- InAsSSe2 (P3m1): r2SCAN+rVV10 volume 23.4 Å³ per atom
- PtAlIn (P4/mmm), superlattice with a 2 + 2 repeat: MS-B86bl volume 19.5 Å³ per atom
- USb2O6 (C2/m): r2SCAN+D3(BJ) volume 14.8 Å³ per atom; vs measured: volume = 14.96 Å³/atom (diffraction)
- Mg4ZnHgAs4 (P3m1), superlattice with a 2 + 2 repeat: PET-OMat-S (machine-learned potential) volume 21.5 Å³ per atom